Crystal; Symmetry; Case; Functional; Result; observed
NaSnN; P63mc, #186; -; HSEsol; theoretical band gap 1.73 eV; -
RbMnCl4; R-3; -; r2SCAN+U; net magnetic moment μ 0.67 μB per atom; -
Co2PdNb4Se12; C2/m, #12; -; r2SCAN+rVV10; "crystal density 6.32 g/cm^3; energy above the convex hull of competing phases -11 meV/atom; cohesive energy (E_coh) 4.69 eV per atom; N(EF) 0.10 per eV per atom"; -
SrTiN2; P4/nmm; -; DD-r2SCANH with spin-orbit coupling; theoretical band gap 2.09 eV; band gap 1.63 eV (polycrystal, optical absorption edge)
Na3Co3Al2O9; P321, #150; -; r2SCAN+U; enthalpy of formation -1.96 eV per atom; -
ZrTaN3; P63mc, #186; -; r2SCAN; theoretical band gap 0.00 eV; -
RbBiClF6; Cm, #8; start: HSE06; derived from G0W0 from HSE06; G0W0 correction to the HSE06 band gap 3.39 eV; -
rhombohedral perovskite mercury titanate; R-3c, #167; -; LDA; net magnetic moment μ 0.00 μB per atom; -
magnesium thioaluminate (MgAl2S4); I-4, #82; -; r2SCAN; enthalpy of formation -1.39 eV per atom; -
Li3LuO3; Pm-3m, #221; -; HSE06, on r2SCAN's cells; "dE_g/dP (HSE06) -33.5 meV per GPa; V(dE_g/dV) from HSE06 3.80 eV"; -
TeOBrCl3; P1, #1; -; HSE06; theoretical band gap 2.85 eV; -
Gd2ZnSb4; I-4m2, #119; -; r2SCAN; net magnetic moment μ 0.00 μB per atom; -
plumbous chloride (PbCl2); P-6, #174; -; r2SCAN+rVV10; V/N 26.2 Å^3/atom; PbCl2 (Pnma): volume 25.91 Å³/atom (diffraction)
LiPt2O4; C2/c, #15; -; r2SCAN; V/N 12.3 Å^3/atom; -
potassium tetrafluoroaurate(III) (KAuF4); Pm-3m, #221; -; r2SCAN; V/N 23.4 Å^3/atom; KAuF4 (I4/mcm): volume 17.01 Å³/atom (diffraction)
Fe11O16; C2, #5; -; r2SCAN+U; V/N 11.1 Å^3/atom; -